First-principles data

Ga2CuFe (space group P4/mmm)
functional: SevenNet-0 (machine-learned potential)
remark: without LO-TO splitting
highest zone-center phonon: 213 cm⁻¹

Al2CuCoRu2Ti2 (space group P-4m2)
functional: DFT-LDA
remark: without LO-TO splitting
highest zone-center phonon: 377 cm⁻¹

L12 uranium trialuminide
functional: DFT (PBEsol)
remark: not the ground state; without LO-TO splitting
highest zone-center phonon: 288 cm⁻¹

rock-salt InN (space group Fm-3m), -2.4% biaxial strain in the (001) plane, other dimensions held
functional: GFN1-xTB (tight binding)
remark: without LO-TO splitting
highest zone-center phonon: 300 cm⁻¹
experiment: InN (F-43m): highest zone-centre phonon 457 cm⁻¹ (film, Raman scattering)

AlErSi2 (space group P-3m1)
functional: PET-OMat-S (machine-learned potential)
remark: without LO-TO splitting
highest zone-center phonon: 384 cm⁻¹

PtHfSSe3 (space group Cm)
functional: PET-OMAD-S+D3(BJ) (machine-learned potential)
remark: without LO-TO splitting
highest zone-center phonon: 341 cm⁻¹

GeSiO4 (space group P-42_1m), ε_biax = +1.6% in the (100) plane, all other strains zero
functional: DFT (PBEsol)
remark: without LO-TO splitting
highest zone-center phonon: 836 cm⁻¹

BaSr2MgTe4 (space group P2/m)
functional: MACE-MPA-0 (machine-learned potential)
remark: without LO-TO splitting
highest zone-center phonon: 163 cm⁻¹

MnPt4Fe5 (space group P4/mmm)
functional: DFT (PBEsol)
remark: without LO-TO splitting
highest zone-center phonon: 313 cm⁻¹

NbTa5C2As2 (space group Amm2)
functional: PET-OMat-S (machine-learned potential)
remark: without LO-TO splitting
highest zone-center phonon: 720 cm⁻¹

Pt7Ir2 (space group P-31m)
functional: SevenNet-0 (machine-learned potential)
remark: without LO-TO splitting
highest zone-center phonon: 141 cm⁻¹

Al6P3AsSb2 (space group P3m1)
functional: PET-MAD-S 1.6 (machine-learned potential)
remark: without LO-TO splitting
highest zone-center phonon: 447 cm⁻¹

C5H7N11O6 (space group P-1), at 0.5 GPa
functional: rVV10
remark: without LO-TO splitting
highest zone-center phonon: 3401 cm⁻¹

PbBa4O5 (space group I4)
functional: SevenNet-0 (machine-learned potential)
remark: without LO-TO splitting
highest zone-center phonon: 369 cm⁻¹

ZnSc3O (space group Cmcm)
functional: MACE-MPA-0 (machine-learned potential)
remark: without LO-TO splitting
highest zone-center phonon: 331 cm⁻¹

AlNiTi6 (space group Pm-3)
functional: DFT (PBEsol)
remark: without LO-TO splitting
highest zone-center phonon: 323 cm⁻¹